Computed values

HSE06 gives P substituting for C in TiSiC2 (space group P-4m2) (6.25% P) a calculated largest eigenvalue gap in the neighborhood of the Fermi level of 1.397 eV and a calculated E_gap (HOMO-LUMO) of 0.000 eV.
HSE06 gives Cd at the Zn position (site 2 of 3) in modified spinel Zn2SiO4 (1 in 8) a calculated largest eigenvalue gap in the neighborhood of the Fermi level of 3.944 eV and a calculated E_gap (HOMO-LUMO) of 3.944 eV. When undoped Zn2SiO4 (willemite, R-3) is measured, the band gap is 5.4 eV.
r2SCAN+D3(BJ) predicts that Se at the S position (site 1 of 7) in orthorhombic Cd4Zn3S7 (space group Imm2, No. 44) (14.3% Se) has a calculated largest eigenvalue gap in the neighborhood of the Fermi level of 1.629 eV and a calculated E_gap (HOMO-LUMO) of 1.629 eV.
HSE12s gives a neutral Se vacancy (site 2 of 2) in monoclinic MgCd4Se2Te3 (space group Cm, No. 8) (30-atom cell) a calculated largest eigenvalue gap in the neighborhood of the Fermi level of 1.316 eV and a calculated E_gap (HOMO-LUMO) of 1.316 eV.
B3LYP predicts that hexagonal elpasolite Cs2NaGaF6 has a calculated largest eigenvalue gap in the neighborhood of the Fermi level of 8.682 eV and a calculated E_gap (HOMO-LUMO) of 8.682 eV.
r²SCAN predicts that rhombohedral Ga3Al5P4As4 (space group R3m, No. 160) has a calculated largest eigenvalue gap in the neighborhood of the Fermi level of 1.396 eV and a calculated E_gap (HOMO-LUMO) of 1.396 eV.
HSE03 predicts that Ga at the Ta position in rhombohedral Ba2BiTaO6 (1 in 4) has a calculated largest eigenvalue gap in the neighborhood of the Fermi level of 1.454 eV and a calculated E_gap (HOMO-LUMO) of 0.491 eV. Experimentally, Ba2BiTaO6 (R-3) has a band gap of 3.2 eV (film, 40 nm, optical absorption).
GW (G0W0 from r2SCAN) gives Bi substituting for Ge in Ge3Si3N8 (space group R3) (1 in 6) a calculated largest eigenvalue gap in the neighborhood of the Fermi level of 1.177 eV and a calculated E_gap (HOMO-LUMO) of 1.155 eV.
HSE06 predicts that cubic MgO (space group Fm-3m, No. 225) has a calculated largest eigenvalue gap in the neighborhood of the Fermi level of 6.519 eV and a calculated E_gap (HOMO-LUMO) of 6.519 eV. Experiment gives MgO (Fm-3m) a band gap of 7.8 eV (rock-salt, approximate).
HSE06 predicts that a neutral Tl self-interstitial in trigonal RbHgTlCl6 (space group P312, No. 149) (27-atom cell) has a calculated largest eigenvalue gap in the neighborhood of the Fermi level of 2.653 eV and a calculated E_gap (HOMO-LUMO) of 0.000 eV.
DD-RSH-CAM predicts that elpasolite Rb2NaCuF6 (remark: doubtful) has a calculated largest eigenvalue gap in the neighborhood of the Fermi level of 8.886 eV.
PBEsol predicts that a neutral Ba vacancy in trigonal Ba2SnTe3 (space group P-3m1, No. 164) (24-atom cell) (remark: doubtful: the cell, or its vacuum, may be too small for this result) has a calculated largest eigenvalue gap in the neighborhood of the Fermi level of 0.717 eV and a calculated E_gap (HOMO-LUMO) of 0.043 eV.
r²SCAN predicts that Be at the Zn position in ZnGa2O4 spinel (1 in 4) has a calculated largest eigenvalue gap in the neighborhood of the Fermi level of 3.497 eV and a calculated E_gap (HOMO-LUMO) of 3.497 eV.
DD-r2SCANH gives a neutral Mn vacancy in RbMnCl2Br (space group I4/mcm) (40-atom cell) a calculated largest eigenvalue gap in the neighborhood of the Fermi level of 2.720 eV, a total spin magnetic moment of the cell of 3 μB and a largest single-site spin moment (m_max) of 4.576 μB.
HSE06 gives Pb at the Bi position in rhombohedral SrBi2Al2O7 (space group R32, No. 155) (1 in 8) a calculated largest eigenvalue gap in the neighborhood of the Fermi level of 2.811 eV, a calculated E_gap (HOMO-LUMO) of 1.638 eV, a total spin magnetic moment of the cell of 1 μB and a largest single-site spin moment (m_max) of 0.178 μB.
SOGGA11 predicts that Ba at the Cs position (site 1 of 2) in rhombohedral Cs3RhF6 (space group R-3, No. 148) (1 in 9) (remark: doubtful) has a calculated largest eigenvalue gap in the neighborhood of the Fermi level of 1.176 eV and a calculated E_gap (HOMO-LUMO) of 0.000 eV.